Calculated properties

PBEsol0 predicts that Cs4PtPd in R-3m has a theoretical electronic band gap of 1.63 eV.
HSE gives PbCdSeTe in R3m a theoretical electronic band gap of 0.59 eV.
SCAN predicts that PbTaTe3 in P6_3/mmc (under 3 GPa pressure) has a theoretical electronic band gap of 0.00 eV.
r²SCAN predicts that Ta2CP in P63/mmc has a theoretical electronic band gap of 0.00 eV.
DFT-LDA predicts that Y4Sb2Te3 in P-43m has a theoretical electronic band gap of 0.00 eV.
HSE06@PBE gives Ga5AlAs6 in Pm a theoretical electronic band gap of 1.42 eV.
rSCAN predicts that w-boron nitride has a theoretical electronic band gap of 5.75 eV. When BN (hexagonal, P63/mmc) is measured, the band gap is 6.4 eV (approximate).
r2SCAN+rVV10 gives Ti2SiTe6 in C2/m (-1% biaxial strain in the (001) plane) a theoretical electronic band gap of 0.00 eV.
r2SCANh gives vanadyl arsenate (VAsO5) in P-1 (+3% biaxial strain in (001), no Poisson relaxation) a theoretical electronic band gap of 2.28 eV.
HSE gives LaScO3 in P3m1 a theoretical electronic band gap of 5.13 eV. When LaScO3 (Pnma) is measured, the band gap is 6.0 eV (onset of optical conductivity).
GGA-PBE gives MgHg3S4 in Pm a theoretical electronic band gap of 0.28 eV.
PBE+D3 gives beta′-AgZn in Pm-3m (-0.5% uniaxial strain along [111]) a theoretical electronic band gap of 0.00 eV. Experimentally, unstrained AgZn (phase not stated) has a band gap of 0 eV (metallic, no gap).
GW (G0W0@PBE) predicts that tausonite (STO) (under 6 GPa pressure) has a theoretical electronic band gap of 3.40 eV. Experiment gives SrTiO3 (Pm-3m) at ambient pressure a band gap of 3.2 eV (bulk).
rev-vdW-DF2 predicts that Mo2STe3 in P3m1 (-1% equibiaxial strain in (0001)) has a theoretical electronic band gap of 0.39 eV.
rSCAN predicts that manganese (Mn) in P4_132 has a theoretical electronic band gap of 0.00 eV. Experimentally, Mn (P4132) has a band gap of 0 eV (a metal, no gap).
GGA-PBEsol predicts that rock-salt sodium fluoride (-2% equibiaxial strain in (001)) has a theoretical electronic band gap of 6.56 eV. In the lab, unstrained NaF (Fm-3m) shows a band gap of 11.5 eV.
DFT-LDA predicts that Na2TaNbO6 in Fm-3m (under 2.5 GPa pressure) has a theoretical electronic band gap of 1.92 eV.
HSE06@PBE predicts that cadmium diphosphide (CdP2) in Pna2_1 has a theoretical electronic band gap of 2.09 eV. As measured, CdP2 (phase not stated) has a band gap of 2.02 eV.
HSE03 predicts that hexagonal perovskite cesium magnesium chloride has a theoretical electronic band gap of 6.21 eV. Experiment gives CsMgCl3 (P63/mmc) a band gap of 8.5 eV.
PW91 gives Pb4SnTe5 in C2/m (+1% equibiaxial strain in (100)) a theoretical electronic band gap of 0.45 eV. As measured, Pb0.8Sn0.2Te (alloy, Fm-3m) has a band gap of 0.21 eV (300 K, p-type, near-surface region, from extrapolation of capacitance curve, electrolyte capacitance-voltage).
GW (G0W0@PBE) gives Sn2SSe in Pmn2_1 a theoretical electronic band gap of 0.98 eV.
GLLB-SC predicts that wurtzite magnesium telluride (+2.4% axial strain along [0001] at fixed cross-section) has a theoretical electronic band gap of 4.23 eV. When unstrained MgTe (β, wurtzite, P63mc) is measured, the band gap is 3.49 eV (direct).
vdW-DF-cx predicts that Au2P3 in C2/m (-0.8% uniaxial deformation along [010]) has a theoretical electronic band gap of 0.00 eV.
GLLB-SC gives Cs4As3Cl3 in Cm (+2% equibiaxial strain in (001)) a theoretical electronic band gap of 1.21 eV.